Ti₂NAs (R3m) was studied in HSE12, where its mean atomic volume equals 12.5 A^3/atom.

Within MS-PBEl, Y2Sb (P4/nmm) is found to have a mean atomic volume of 28.5 A^3/atom.

Within OFR2, LuTi2Ga4 (I4/mmm) is found to have a mean atomic volume of 16.8 A^3/atom.

In₄AlP₃Sb₂ (Imm2) (at a pressure of 2 GPa) was studied in DFT-PBEsol, where its mean atomic volume equals 26.8 A^3/atom.

Within PET-OMat-S (machine-learned potential), Ru3PtAl4 (Pmmm) is found to have a mean atomic volume of 13.7 A^3/atom.

Within vdW-DF, La3Y3Zn3AlTl2 (Imm2) is found to have a mean atomic volume of 27.9 A^3/atom.

Within DFT-r2SCAN, Ti2RuB2 (P4/mbm) is found to have a mean atomic volume of 10.9 A^3/atom.

L12 Pt3Ni (Pm-3m) was studied in DFT-r2SCAN, where its mean atomic volume equals 14.3 A^3/atom.

Pd3LiAg2O6 (P2/m) was studied in DFT-r2SCAN, where its mean atomic volume equals 12.6 A^3/atom.

NaTlO2 (R3m) was studied in DFT-PBEsol, where its mean atomic volume equals 13.9 A^3/atom.

Within MS1, Mg2Si2P3Sb (C2) is found to have a mean atomic volume of 23.0 A^3/atom.

Ga₂AlN₃ (P3m1) (under uniaxial strain of -1.5% in the [0001] direction) was studied in DFT-PBEsol, where its mean atomic volume equals 11.0 A^3/atom.

Within SevenNet-0 (machine-learned potential), DyTi₂Co₂ (I4/mmm) (under uniaxial strain of -0.75% in the [100] direction) (remark: doubtful: it relaxed to a cell whose proportions differ from the given one's by over 8%) is found to have a mean atomic volume of 16.7 A^3/atom.

Within DFT-r2SCAN, Li5NBr2 (Immm) (at 8 GPa) is found to have a mean atomic volume of 14.1 A^3/atom.

Within DFT-HSE06, ordered Cd₀.₂₅Zn₀.₇₅S (R3m) (at a pressure of 3 GPa) is found to have a mean atomic volume of 20.5 A^3/atom.

LuAlO3 (R-3c) was studied in SevenNet-0 (machine-learned potential), where its mean atomic volume equals 10.1 A^3/atom.

Within PET-OMAD-S (machine-learned potential), In₄BP₅ (R3m) is found to have a mean atomic volume of 22.6 A^3/atom.

Within GFN1-xTB (tight binding), InGaAl₂P₃Sb (Cm) is found to have a mean atomic volume of 23.4 A^3/atom.

In₂AlGa₃As₄P₂ (Cm) was studied in DFT-PBEsol, where its mean atomic volume equals 23.6 A^3/atom.

Zr₃TeS₃Se₂ (Cm) was studied in rVV10, where its mean atomic volume equals 25.9 A^3/atom.

Within r2SCAN+rVV10, BaIrNiGa (R3m) is found to have a mean atomic volume of 21.9 A^3/atom.

ZnSnF₆ (zinc hexafluorostannate) (R3̄) was studied in PET-MAD-S 1.6+D3(BJ) (machine-learned potential), where its mean atomic volume equals 12.9 A^3/atom. As measured, ZnSnF6 (R-3) has a volume of 13.55 Å³/atom (diffraction).

InPbI₂Br (Cm) was studied in DFT (LDA), where its mean atomic volume equals 36.5 A^3/atom.

Within DFT-r2SCAN, Cu₂As (P4/nmm) is found to have a mean atomic volume of 14.0 A^3/atom. Measurements on Cu2As (P4/nmm) find a volume of 14.21 Å³/atom (diffraction).

Within DFT-r2SCAN, Rb5AuI4 (I4/mmm) is found to have a mean atomic volume of 49.2 A^3/atom.

Within DFT-PBEsol, LaAuAl₆ (P4/mmm) is found to have a mean atomic volume of 19.8 A^3/atom.

Within HSE03, TaS (tantalum monosulfide) (I4₁md) is found to have a mean atomic volume of 15.2 A^3/atom.

Within r2SCAN+rVV10, W₂CrSe₄Te₂ (P3m1) (remark: not the ground state; doubtful) is found to have a mean atomic volume of 22.4 A^3/atom.

GaAl₂P₂As (I4̄m2) (under uniaxial strain of +3% in the [110] direction) was studied in DFT-PBEsol, where its mean atomic volume equals 21.4 A^3/atom.

CaAg₂Si₂ (I4/mmm) was studied in DFT (LDA), where its mean atomic volume equals 18.0 A^3/atom.

TiTaWAl (F-43m) was studied in SCAN+rVV10, where its mean atomic volume equals 16.1 A^3/atom.

Within EAM (force field), Ag₂Au₂Al (C2/m) is found to have a mean atomic volume of 16.8 A^3/atom.